Task: estimate the r2SCAN+rVV10 result for tetragonal KInTe2 (I-42d, no. 122).
Answer: volume 39 Å³ per atom
In experiments on KInTe2 (I4/mcm), the volume is 33.78 Å³/atom (296 K, diffraction).

Task: estimate the r2SCAN+rVV10 result for monoclinic ZnC3O3N5H5 (Cc, no. 9).
Answer: volume 9 Å³ per atom
Experimentally, it has a volume of 9.62 Å³/atom (296 K, diffraction).

Task: estimate the PBE0 result for B-type Y2O3.
Answer: volume 14 Å³ per atom
When Y2O3 (Ia-3) is measured, the volume is 14.87 Å³/atom (diffraction).

Task: estimate the r2SCAN+rVV10 result for ScHf2N3 (C2/m).
Answer: volume 11 Å³ per atom

Q: What does r2SCAN give for tetragonal NbW4Si10 (I4/mmm, no. 139)?
A: The volume is 14 Å³ per atom.

Q: What does r2SCAN+rVV10 give for GaZr4Se8 (F-43m)?
A: The volume is 24 Å³ per atom.

Q: What does r2SCAN+rVV10 give for BaTe3O8 (P42/m)?
A: The volume is 14 Å³ per atom.

Task: estimate the r2SCAN result for tetragonal BaAgO2 (P4/mmm, no. 123).
Answer: volume 17 Å³ per atom

Task: estimate the HSE06 result for rhombohedral Rb2Sn2O3 (R-3m, no. 166).
Answer: volume 24 Å³ per atom
Experiment gives it a volume of 23.07 Å³/atom (diffraction).

Task: estimate the rev-vdW-DF2 result for monoclinic Cu2Te3 (C2/m, no. 12).
Answer: volume 23 Å³ per atom

Task: estimate the r2SCAN result for triclinic BiSbO4 (P-1, no. 2).
Answer: volume 13 Å³ per atom
In the lab, BiSbO4 (C2/c) shows a volume of 12.86 Å³/atom (293 K, diffraction).

Task: estimate the r2SCAN result for orthorhombic MoNiB2 (Pnma, no. 62).
Answer: volume 9 Å³ per atom